DFT results

We ran r2SCAN on Zr2Co (I4/mcm) and found that its bulk modulus B_0 is 108 GPa. When Zr2Co (I4/mcm) is measured, the bulk modulus is 100 GPa (tetragonal CuAl2-type, 303 K, high-pressure synchrotron XRD). When Hf2ZrO3 (P-62m, no. 189) is calculated with r2SCAN, the bulk modulus B_0 is 222 GPa. When Hf6CoSb2 (P-62m, no. 189) is calculated with r2SCAN, the bulk modulus B_0 is 134 GPa. When Mg5Al2Te8 (I-4m2, no. 119) is calculated with r2SCAN+rVV10, the bulk modulus B_0 is 34 GPa. We ran r2SCAN on Y2IrTaO7 (Imma, no. 74) and found that its bulk modulus B_0 is 200 GPa. We ran r2SCAN+U on FeTi2O5F (I4_1md, no. 109) and found that its bulk modulus B_0 is 171 GPa. We ran r2SCAN on Pd3In7 (Im-3m) and found that its bulk modulus B_0 is 86 GPa. We ran r2SCAN on Ta4NiP (P4/mcc, no. 124) and found that its bulk modulus B_0 is 235 GPa. When MgAl2Te2O10 (P4_2/mnm, no. 136) is calculated with r2SCAN, the bulk modulus B_0 is 206 GPa. We ran PBEsol on Cu2GaAlS4 (I-42m, no. 121) and found that its bulk modulus B_0 is 90 GPa. When Ba3ReN4Br (Pnma) is calculated with r2SCAN+rVV10, the bulk modulus B_0 is 58 GPa. We ran r2SCAN on Ho4Pt9Al24 (P-1, no. 2) and found that its bulk modulus B_0 is 136 GPa. When PrPt4Ga (P-6m2, no. 187) is calculated with r2SCAN, the bulk modulus B_0 is 177 GPa. When Nb9AuIn (I4mm, no. 107) is calculated with r2SCAN, the bulk modulus B_0 is 168 GPa. We ran r2SCAN on cubic TaN and found that its bulk modulus B_0 is 354 GPa. Experimentally, TaN (phase not stated) has a bulk modulus of 288 GPa. When Ti3P (Cmcm, no. 63) is calculated with PBEsol, the bulk modulus B_0 is 151 GPa.